Compound; Symmetry; Method; Result; experimental value
lithium vanadium fluoride Li2VF6; P42/mnm, no. 136; r2SCAN+U; "∂Eg/∂p -6.4 meV/GPa; calculated ∂Eg/∂(ln V) 0.37 eV; calculated logarithmic volume derivative of the minimum direct bandgap 0.29 eV; logarithmic volume derivative of the magnetic moment 0.06; bulk modulus B 57.3 GPa"; -
barium strontium vanadium fluoride BaSrVF6; P-31c, no. 163; r2SCAN+U; "∂Eg/∂p 1.9 meV/GPa; calculated ∂Eg/∂(ln V) -0.09 eV; calculated logarithmic volume derivative of the minimum direct bandgap -0.20 eV; logarithmic volume derivative of the magnetic moment 0.01; bulk modulus B 49.0 GPa"; -
calcium yttrium silver telluride CaYAgTe3; Pnma, no. 62; r2SCAN+rVV10; "∂Eg/∂p -34.4 meV/GPa; calculated ∂Eg/∂(ln V) 1.39 eV; calculated logarithmic volume derivative of the minimum direct bandgap 1.39 eV; bulk modulus B 40.5 GPa"; -
K2NiZr2F12·6H2O; P21/c, no. 14; r2SCAN+U; "∂Eg/∂p -44.8 meV/GPa; calculated ∂Eg/∂(ln V) 1.21 eV; calculated logarithmic volume derivative of the minimum direct bandgap 0.37 eV; logarithmic volume derivative of the magnetic moment -0.01; bulk modulus B 27.0 GPa"; -
Fe(BF4)F; C2/c; r2SCAN+U; "∂Eg/∂p 37.0 meV/GPa; calculated ∂Eg/∂(ln V) -0.71 eV; calculated logarithmic volume derivative of the minimum direct bandgap -0.70 eV; logarithmic volume derivative of the magnetic moment 0.00; bulk modulus B 19.2 GPa"; -
zinc cobalt aluminum oxide Zn3CoAl8O16; P-4m2, no. 115; r2SCAN+U; "∂Eg/∂p 25.9 meV/GPa; calculated ∂Eg/∂(ln V) -5.51 eV; logarithmic volume derivative of the magnetic moment 0.02; bulk modulus B 213 GPa"; -
Sr2MgTeO6; C2/m, no. 12; r2SCAN; "∂Eg/∂p 60.6 meV/GPa; calculated ∂Eg/∂(ln V) -8.14 eV; calculated logarithmic volume derivative of the minimum direct bandgap -8.13 eV; bulk modulus B 134 GPa"; -
barium gallium oxide Ba3Ga4O9; P-1, no. 2; r2SCAN; "∂Eg/∂p 25.9 meV/GPa; calculated ∂Eg/∂(ln V) -1.94 eV; calculated logarithmic volume derivative of the minimum direct bandgap -1.87 eV; bulk modulus B 75.2 GPa"; -
vacancy-ordered double perovskite Cs2TeBr6; Fm-3m, no. 225; r2SCAN+rVV10; "∂Eg/∂p -146 meV/GPa; calculated ∂Eg/∂(ln V) 2.26 eV; calculated logarithmic volume derivative of the minimum direct bandgap 1.33 eV; bulk modulus B 15.4 GPa"; bulk modulus = 14 GPa (powder, synchrotron X-ray diffraction to 10.3 GPa in neon)
sodium iron oxide Na2FeO4; Cmcm, no. 63; r2SCAN+U; "∂Eg/∂p -0.5 meV/GPa; calculated ∂Eg/∂(ln V) 0.02 eV; calculated logarithmic volume derivative of the minimum direct bandgap -0.12 eV; logarithmic volume derivative of the magnetic moment 0.11; bulk modulus B 44.0 GPa"; -
ZnAlAsS; R3m, no. 160; r2SCAN; "∂Eg/∂p 42.1 meV/GPa; calculated ∂Eg/∂(ln V) -3.14 eV; calculated logarithmic volume derivative of the minimum direct bandgap -3.14 eV; bulk modulus B 74.5 GPa"; -
hafnium tin oxide HfSnO3; R-3, no. 148; r2SCAN+rVV10; "∂Eg/∂p -166 meV/GPa; calculated ∂Eg/∂(ln V) 3.90 eV; calculated logarithmic volume derivative of the minimum direct bandgap 4.53 eV; bulk modulus B 23.6 GPa"; -